PET-OMat-S+D3(BJ) (machine-learned potential) gives NiPS3 [C2/m] a V/N of 17.8 A^3/atom. PBEsol gives MoNbSi<sub>6</sub>Ta [P2] (uniaxially strained by +1% along [001]) a V/N of 14.1 A^3/atom. When unstrained Cu2MgNd2 (P4/mbm) is measured, the volume is 23.26 Å³/atom (diffraction). PBEsol gives Cu<sub>2</sub>MgNd<sub>2</sub> [P4/mbm] (biaxial ε<sub>∥</sub> = -1.6%, (001) plane) a V/N of 22.0 A^3/atom. PET-MAD-S 1.6 (machine-learned potential) gives β-N<sub>4</sub>Sn<sub>3</sub> (uniaxially strained by -3% along [0001]) a strain energy per atom of 10.89 meV atom⁻¹ and a uniaxial tensile stress (negative in compression) of -6.949 GPa. PBE gives HfTaCrN3 [Imm2] a D(E) averaged from about 0.2 eV below to about 0.2 eV above E<sub>F</sub> of 0.397 states/eV per atom, a spin polarization near the Fermi level of 3.44 % and a maximum site-projected spin moment of 2.305 μ_B. LDA+SOC gives AgInSn2 [P-6m2] (remark: doubtful) a D(E) averaged from about 0.2 eV below to about 0.2 eV above E<sub>F</sub> of 0.445 states/eV per atom. MACE-MPA-0 (machine-learned potential) predicts that V2WHf2C5 [R-3m] has a second-order elastic constant C<sub>44</sub> of 216.5 GPa, a Voigt-Reuss-Hill Poisson ratio ν<sub>VRH</sub> of 0.265, an aggregate compressional wave velocity V<sub>P</sub> of 7.091 km/s, a v<sub>t</sub> (polycrystal) of 4.012 km/s and a θ<sub>D</sub>^el of 604.8 K. In the lab, SrTiO3 (Pm-3m) shows an electronic permittivity of 6.2 (from n squared) and a refractive index of 2.49. In the lab, SrTiO3 (phase not stated) shows a size of the birefringence of 0.001 (single crystal, 99% 18O-substituted, ferroelectric, approximate low-temperature maximum, zero field, rotating analyzer). PBEsol predicts that SrTiO3 [P4mm] has a lowest zone-center optical phonon frequency (negative if imaginary) of -28.23 1/cm, a relative permittivity ε<sub>r</sub> (electronic contribution, averaged over directions) of 6.250, a directionally averaged long-wavelength refractive index of 2.500 and a birefringence (n<sub>e</sub> − n<sub>o</sub>) of -0.036.